Computed values

| Compound | Space group | Case | Theory | Result | experiment |
|---|---|---|---|---|---|
| Hf$_{10}$PdPt | C2/m, no. 12 | - | r2SCAN meta-GGA | volume 21 Å³ per atom | - |
| Ag$_{7}$Ge | Fm$\bar{3}$m, no. 225 | ε$_{biax}$ = +1% in the (001) plane, all other strains zero | SOGGA | density of states within about 0.2 eV of the Fermi level 0.273 states/eV per atom; energy relative to the unstrained cell 2.319 meV/atom; mean in-plane stress, positive in tension 2.342 GPa | - |
| C4H5IN2O | P-1 | at 4 GPa | PET-MAD-S 1.6+D3(BJ) (machine-learned potential) | volume 10 Å³ per atom | C4H5IN2O (P-1) at ambient pressure: volume 12.42 Å³/atom (296 K, diffraction) |
| MgLa2HfO6 | R-3 | - | SevenNet-l3i5 (machine-learned potential) | lowest optical phonon at the zone centre (negative if imaginary) -40.61 cm⁻¹ | - |